First-principles data

formula  space group  system  functional  remark  computed bandgap [eV]  experimental value
InBr  Cmcm  P = 3 GPa  TASK  -  1.31  InBr (Cmcm) at ambient pressure: band gap 2.13 eV (single crystal, 2 K, wavelength-modulated absorption)
GeCrTe3  -  two-dimensional crystal  HSE06 hybrid DFT  doubtful: the step to a band edge, which was taken from another method's bands, may not hold here  0.84  -
ordered Hf0.25Zr0.75O2  Pmm2  biaxially strained by +2.4% in the (100) plane, cell otherwise fixed  DFT (PBEsol)  -  4.04  -
Na3AsS4  I-43m  lattice fixed to that of Na3SbS4  r2SCAN meta-GGA  doubtful  2.07  -
MgCl2  P42/mnm  -  GW (G0W0 from LDA)  -  7.10  MgCl2 (R-3m): band gap 9.2 eV
FeNi2TeO6  R3  +2% biaxial strain in the (0001) plane  DFT (PBE)  not the ground state  0.00  -
ordered Ta3Ge0.5Si0.5  Pm-3  biaxially strained by +1% in the (110) plane, cell otherwise fixed  DFT (PBEsol)  -  0.00  -
In6PAs2Sb3  P3m1  -  DFT (PBE)  doubtful: so small a gap may close between the k-points  0.04  -
WTa6B7  C2/m  lattice fixed to that of Ta6WC7  DFT (PBEsol)  -  0.00  -
AlInO3  R3c  +2.25% isotropic strain within the (0001) plane  HSE06@PBE  -  3.75  -
Bi2S3  -  sheet, on the lattice of Bi2Se3  HSE06@PBE  -  1.42  -
GeHfO4  P-3m1  P3m1 ordering, 38% unlike pairs  r2SCAN meta-GGA  -  3.07  -
GeO2  P63/mmc  -  HSE06 hybrid DFT  -  4.55  GeO2 (rutile, P42/mnm): optical gap 5.35 eV (direct-allowed transition)
dolomite-type BaB2TiO6  -  +3% [0001] uniaxial strain  r2SCAN0  -  5.47  -
GeSi2  Cm  +0.75% isotropic strain within the (001) plane  HSE06@PBE  -  0.92  -
ZnSnO2  P4mm  -  r2SCAN+D3(BJ)  -  1.81  -